Ag$_4$Ba$_7$Ge$_6$ [Cmmm] / GGA-PBE / cell volume per atom: 31.5 Å³ per atom
AlCsTe$_2$ [C2/c] / r²SCAN+rVV10 / cell volume per atom: 40.2 Å³ per atom
barium carbonate (BaCO$_3$) [R3m] / r²SCAN / cell volume per atom: 15.0 Å³ per atom [lab value: BaCO3 (Pnma): volume 15.22 Å³/atom (diffraction)]
Pd$_5$Ba [P6/mmm] / GGA-PBE / cell volume per atom: 19.8 Å³ per atom
CdCl2 [C2/m] / r²SCAN+D4 / cell volume per atom: 26.0 Å³ per atom [lab value: CdCl2 (R-3m): volume 24.94 Å³/atom (diffraction)]
CdNi$_4$As$_2$ [P4$_2$/mnm] / r²SCAN / cell volume per atom: 13.8 Å³ per atom
InRu$_2$Th$_2$ [P4/mbm] / r²SCAN / cell volume per atom: 22.4 Å³ per atom
GaPtZr [P$\bar{6}$2m] / r²SCAN / cell volume per atom: 17.6 Å³ per atom
YLiO$_2$ [Pnma] / r²SCAN / cell volume per atom: 12.4 Å³ per atom [lab value: YLiO2 (P21/c): volume 12.87 Å³/atom (diffraction)]
NaGe$_2$N$_3$ [Cc] / r²SCAN / cell volume per atom: 12.1 Å³ per atom
NpOCl [P4/nmm] / r²SCAN / cell volume per atom: 18.5 Å³ per atom
Re$_3$IrLi$_4$O$_8$F$_{16}$ [Pmm2] / r²SCAN+rVV10 / cell volume per atom: 11.8 Å³ per atom
dithorium trisulfide (Th$_2$S$_3$) [Pnma] / GGA-PBE / cell volume per atom: 23.3 Å³ per atom [lab value: volume 23.61 Å³/atom (diffraction)]
BiNi$_4$Sb$_3$ [P$\bar{6}$m2] / r²SCAN / cell volume per atom: 17.7 Å³ per atom
CuAu-ordered CuGaS2 [P-4m2], no spin / r²SCAN / cell volume per atom: 18.6 Å³ per atom [lab value: CuGaS2 (I-42d): volume 18.72 Å³/atom (diffraction)]
Sr3Ge2O7 [I4/mmm] / r²SCAN / cell volume per atom: 12.1 Å³ per atom